{"compound": "LaHO2", "space_group": "P21/m", "method": "HSE06", "computed Eg (direct) [eV]": 5.715}
{"compound": "rhombohedral tin(IV) sulfide", "space_group": "R3̄m", "method": "HSE06+D3(BJ)", "computed energy gap [eV]": 1.97, "experiment": "SnS2 (P-3m1): band gap = 2.28 eV (single crystal, 300 K, indirect, XPS and IPES)"}
{"compound": "trigonal Hg₆Se₅Te", "space_group": "P3̄m1", "system": "with the lattice vectors of Sn₆Se₅Te", "method": "r2SCAN", "remark": "doubtful", "DOS within ~0.4 eV of EF [states/eV per atom]": 0.452}
{"compound": "rhombohedral NaCdF₃", "space_group": "R3c", "method": "r2SCAN", "computed Eg (direct) [eV]": 4.198}
{"compound": "gamma-Ba₄Ta₂O₉", "space_group": "P6₃/m", "system": "under an applied pressure of 4 GPa", "method": "optPBE-vdW", "V/N [Å³ per atom]": 17.2, "experiment": "Ba4Ta2O9 (P63/m) at ambient pressure: volume = 17.83 Å³/atom (diffraction)"}
{"compound": "ZrTiV3Co", "space_group": "R3m", "method": "PBEsol", "computed energy gap [eV]": 0.00}
{"compound": "tetragonal PbMg₄S₃Se₂", "space_group": "I4mm", "method": "r2SCAN", "theoretical density [g/cm^3]": 4.261, "mean NN distance [Å]": 2.588, "unit-cell parameter a [Å]": 3.710, "unit cell dimension c [Å]": 31.62, "mean distance d_avg of the 6 nearest atoms from the Mg site [Å]": 2.685}
{"compound": "rhombohedral Ag₂PbMo₂O₈", "space_group": "R3̄m", "method": "revTPSS", "direction-averaged hole mass mh (harmonic mean) [m_0]": 0.822}
{"compound": "TiMo4Al", "space_group": "C2/m", "method": "BEEF-vdW", "remark": "doubtful: it includes the strain energy of another functional's geometry", "E_form [eV atom⁻¹]": -0.14}
{"compound": "orthorhombic In₃Al₂B₃P₈", "space_group": "P222", "system": "under biaxial strain of +2% in the (010) plane", "method": "MS2", "average electron effective mass [m_0]": 0.31}
{"compound": "tetragonal La₃PdNi₂", "space_group": "P4/mmm", "method": "RPA@r2SCAN", "E_form [eV atom⁻¹]": -0.32}
{"compound": "tetragonal RbNaPo", "space_group": "P4/nmm", "method": "vdW-DF-cx", "E_form [eV atom⁻¹]": -0.98}
{"compound": "NiAg5", "space_group": "Cmmm", "method": "HSE06", "DOS within ~0.2 eV of EF [states/eV per atom]": 0.266}
{"compound": "rhombohedral AlSCl", "space_group": "R3m", "method": "PET-OMAD-S+D3(BJ) (machine-learned potential)", "V/N [Å³ per atom]": 21.9}
{"compound": "orthorhombic TaGeW₂Si₂", "space_group": "Amm2", "system": "under an applied pressure of 15 GPa", "method": "HSEsol", "V/N [Å³ per atom]": 13.8}
{"compound": "orthorhombic BaSr₄Sc", "space_group": "Amm2", "method": "HSE06", "DOS within ~0.2 eV of EF [states/eV per atom]": 1.385}
{"compound": "orthorhombic Y₄SnPTe₂", "space_group": "Imma", "method": "HSE03", "computed energy gap [eV]": 0.00}
{"compound": "rhombohedral Co₆Al", "space_group": "R3̄", "system": "under an applied pressure of 6 GPa", "method": "SevenNet-l3i5 (machine-learned potential)", "V/N [Å³ per atom]": 11.0}
{"compound": "monoclinic AgBi₂F₈", "space_group": "C2/m", "method": "optB88-vdW", "DOS within ~0.4 eV of EF [states/eV per atom]": 0.333}
{"compound": "tetragonal Fe₈Cd", "space_group": "I4/mmm", "method": "PET-OMat-S (machine-learned potential)", "E_form [eV atom⁻¹]": 0.15}
{"compound": "tetragonal CdHg₂ZnTe₄", "space_group": "I4̄", "method": "r2SCAN", "direction-averaged hole mass mh (harmonic mean) [m_0]": 0.091}
{"compound": "tetragonal magnesium metatitanate", "space_group": "P4mm", "method": "r2SCAN+D3(BJ)", "remark": "doubtful", "direction-averaged hole mass mh (harmonic mean) [m_0]": 1.394}
{"compound": "POBr3", "space_group": "Pmn21", "method": "r2SCAN+D3(BJ)", "remark": "doubtful", "direction-averaged hole mass mh (harmonic mean) [m_0]": 1.774}
{"compound": "cubic tantalum arsenide", "space_group": "Fm3̄m", "method": "r2SCAN", "incompressibility [GPa]": 167}